Calculated properties

DFT-PBEsol run on MgCu5 in R32 finished: volume per atom = 12 Å^3/atom
DFT-PBEsol run on TbScGe in I4/mmm finished: a = 4.186 angstrom, c = 15.43 angstrom, density ρ = 6.794 g cm⁻³, mean nearest-neighbour distance = 2.917 angstrom, minimum interatomic distance = 2.873 angstrom [experiment: a = 4.24, c = 15.41 Å (powder X-ray diffraction)]
DFT (r2SCAN) run on SnZnGe₂O₆ in R3, neutral Sn vacancy, 40-atom cell finished: mean radial shift ⟨Δr⟩ of the defect's first neighbours (negative if inward) = -0.212 angstrom, largest displacement of a host atom = 0.990 angstrom
DFT-PBEsol run on (010) SrLaAgSTe₂ surface in Cmcm, 21.6 Å film finished: computed energy band gap = 1.0 eV
hybrid DFT (HSE06) run on (001) Zr₂BN surface in Cmcm, 9.5 Å film finished: computed energy band gap = 0.0 eV
optB88-vdW run on RhAg₇ in Fm3̄m, neutral Ag vacancy (next to 12 Ag), 32-atom cell finished: electronic density of states near the Fermi level (within about 0.4 eV) = 0.478 states/eV per atom
DFT (r2SCAN) run on (010) Ta₃WMo surface in C2/m, 9.1 Å film finished: mean nearest-neighbour distance = 2.689 angstrom, geometric slab thickness excluding atomic radii = 6.789 angstrom, minimum interatomic distance = 2.630 angstrom
TASK run on SnHfSe₃ in P2₁/m, isolated sheet, 2 layers finished: electron affinity χ = 4.4 eV
DFT-PBEsol run on Ca4PdAu2Ag in R-3m finished: compression modulus = 54 GPa
hybrid DFT (HSE06) run on Sc₁₄Hf₁₄Ir₂₀Pd in R3 finished: electronic density of states near the Fermi level (within about 0.4 eV) = 0.258 states/eV per atom
DFT-PBEsol run on Hf₂WIrO₈ in Cmm2 finished: compression modulus = 245 GPa
DFT (r2SCAN) run on Cs3Ag2Cl3Br2 in I4/mmm, (100) surface, 5.1 Å film finished: surface energy γ = 0.1 J m-2
optB88-vdW run on Ta₂Au in Fmmm, Zr-on-Ta substitution, 12.5% Zr finished: electronic density of states near the Fermi level (within about 0.4 eV) = 0.743 states/eV per atom
DFT-PBEsol run on ScSi in Pnma, Al substituting for Si, 1 in 16 finished: electronic density of states near the Fermi level (within about 0.4 eV) = 0.536 states/eV per atom
DFT-PBEsol run on Ag3AsS4 in Pmn21, Br substituting for S (site 1 of 3), 1 in 16 (remark: doubtful) finished: net spin magnetic moment per cell = 0.480 Bohr magnetons, largest atomic spin magnetic moment = 0.064 Bohr magnetons
DFT (r2SCAN) run on SrLa₂Ag in P4mm, Na-on-Sr substitution, 1 in 8 finished: a = 3.824 angstrom, c = 9.549 angstrom, average bond length at the dopant site (13 nearest neighbors) = 3.772 angstrom, ΔV_atom/V_atom = -0.881 %